Computed values

| Formula | Space group | Case | Functional | Remark | Average volume per atom [Å3/atom] | measured |
|---|---|---|---|---|---|---|
| monoclinic InGa6N4Sb3 | No. 8 | - | DFT-r2SCAN | - | 18.3 | - |
| tetragonal Ir3PdCu2 | No. 99 | - | DFT-r2SCAN | - | 13.5 | - |
| hexagonal La3MnAlS7 | No. 173 | spins antiparallel between neighbouring (0001) planes | DFT-r2SCAN | - | 23.0 | - |
| Ca3WO6 | P21/c | - | DFT-PBEsol | - | 12.8 | volume = 12.91 Å³/atom (diffraction) |
| tetragonal HfZrZn2Ga4 | No. 139 | biaxial ε_∥ = -0.5%, (110) plane | DFT-PBEsol | - | 16.0 | - |
| orthorhombic Ti2TaRu3 | No. 65 | - | DFT-PBEsol | - | 14.6 | - |
| trigonal TaMo2Se2Te4 | No. 156 | - | rVV10 | - | 26.0 | - |
| SiGe4 | R-3m | at 4.5 GPa | PET-OMat-S (machine-learned potential) | - | 21.7 | - |
| Au6Ag5 | Immm | - | DFT-r2SCAN | - | 18.4 | - |
| monoclinic ZrSe3 | No. 11 | biaxial ε_∥ = +1%, (001) plane | GFN1-xTB (tight binding) | - | 22.2 | unstrained ZrSe3 (P21/m): volume = 23.74 Å³/atom (diffraction) |
| orthorhombic Ni2Si | - | uniaxially strained by +1% along [010] | PET-OMat-S (machine-learned potential) | - | 11.0 | unstrained Ni2Si (Pnma): volume = 10.92 Å³/atom (diffraction) |
| orthorhombic SrTiO3 | No. 38 | - | rigid-ion Morse (force field) | doubtful | 12.1 | SrTiO3 (Pm-3m): volume = 11.85 Å³/atom (diffraction) |
| Pb2MgSbP | Cmc21 | - | PET-OMat-S (machine-learned potential) | - | 29.2 | - |
| In3Ga2Sb5 | I-4m2 | - | MACE-MPA-0 (machine-learned potential) | - | 33.5 | - |
| orthorhombic Mn3Fe2Co2 | No. 69 | uniaxially strained by +1.6% along [001] | PET-OMat-S (machine-learned potential) | - | 11.3 | - |
| K4WO5 | I4 | +2% biaxial strain in the (110) plane | DFT-PBEsol | - | 18.0 | - |
| Y4BiTe3 | Pmmm | - | DFT-PBEsol | - | 28.7 | - |
| trigonal Si5Ge6C | No. 156 | - | DFT-r2SCAN | - | 19.9 | - |
| tetragonal AgSn2Sb | No. 123 | - | DFT-PBEsol | - | 25.5 | - |
| ZrSnSi2O8 | I-4 | +1.5% biaxial strain in the (001) plane | DFT-PBEsol | - | 9.9 | - |
| tetragonal Fe2CoGe | No. 123 | - | DFT (LDA) | - | 11.0 | - |
| FeRhIr4 | Amm2 | - | PET-OMat-S (machine-learned potential) | - | 14.1 | - |
| Ca3SeTe2 | P-3m1 | - | M06-SX | - | 30.6 | - |
| Ba3Sr3Pb2SbGe3 | C2 | +1% biaxial strain in the (010) plane | SevenNet-l3i5 (machine-learned potential) | - | 36.1 | - |
| Na3TaF8 | C2/c | -1% biaxial strain in the (100) plane | DFT-r2SCAN | - | 11.9 | unstrained Na3TaF8 (C2/c): volume = 12.42 Å³/atom (diffraction) |
| tetragonal La2RhIn4Ge2 | No. 139 | - | DFT-HSE06 | - | 24.2 | - |
| tetragonal InS | No. 139 | pressurized to 0.5 GPa | DFT-r2SCAN | - | 22.2 | InS (Pnnm) at ambient pressure: volume = 23.29 Å³/atom (diffraction) |
| orthorhombic N2O | No. 62 | pressurized to 6 GPa | HSE06+D3 | - | 11.6 | - |
| rhombohedral Cu3Se2 | No. 155 | - | DFT-r2SCAN | - | 16.8 | Cu3Se2 (P-421m): volume = 17.56 Å³/atom (diffraction) |
| trigonal TaMoSSe3 | No. 156 | - | rev-vdW-DF2 | - | 20.3 | - |
| Ag7AuAl2Sb | Cm | - | DFT-PBEsol | - | 17.1 | - |
| NaAuCl4 | P21/c | - | DFT-PBEsol | - | 25.3 | volume = 26.29 Å³/atom (diffraction) |